DFT results

MACE-MPA-0 (machine-learned potential) predicts that MgCdZnS3 in P3m1 has a V/N of 23 Å³/atom.
DFT-HSE06 gives B33 NiTi in Cmcm (-0.5% biaxial strain in the (001) plane) a V/N of 13 Å³/atom. As measured, unstrained NiTi (P21/m) has a volume of 13.64 Å³/atom (diffraction).